Al2ScLaO6 (I-42m) / PBE / electron band mass 1.39 mₑ
GaAlN2 (P3m1) / PBEsol / unit cell dimension a 3.148 Å / c-axis lattice parameter 5.100 Å / ρ 4.731 g/cm³ / mean nearest-neighbour distance 1.910 Å / minimum first-shell coordination distance d_min of Ga 1.935 Å / maximum first-shell bond length around gallium 1.962 Å
Ni3Pt3Fe2 (Cmmm), uniaxially strained by +3% along [010] / PBE / maximum first-shell bond length around platinum 2.715 Å / average Poisson strain -1.012 %
CdTi (P4/nmm) / PBE / atomic volume 19.1 Å³/atom; vs experiment: volume = 18.88 Å³/atom (diffraction)
GaAgSe2 (I-42d), using the AgGaS2 cell parameters / PBE+D3(BJ) / theoretical E_gap 0.78 eV; vs experiment: unstrained GaAgSe2 (chalcopyrite, I-42d): band gap = 1.8 eV (298 K)
CdSe (Fm-3m) / PBE / atomic volume 23.7 Å³/atom; vs experiment: CdSe (P63mc): volume = 28.05 Å³/atom (diffraction)
Al4CuRh (I422), uniaxial [001] strain of +2%, laterally clamped / PBEsol / mean nearest-neighbour distance 2.564 Å / minimum first-shell coordination distance d_min of Al 2.574 Å / maximum first-shell bond length around aluminum 3.232 Å
ordered RbNaSe1.5S1.5 (Cm) / PBE / atomic volume 29.4 Å³/atom
ordered HgS0.25Se0.5Te0.25 (P3m1) / PBEsol / atomic volume 29.3 Å³/atom
ZnSnSi2O7 (C2) / r2SCAN / theoretical E_gap 3.89 eV
Tl2HI (P4/mmm), at p = 1 GPa / PBEsol / electronic DOS in a window of about ±0.2 eV centered on the Fermi energy 0.092 states/eV per atom
ReGa2 (P63/mmc) / LDA / electronic DOS in a window of about ±0.2 eV centered on the Fermi energy 0.378 states/eV per atom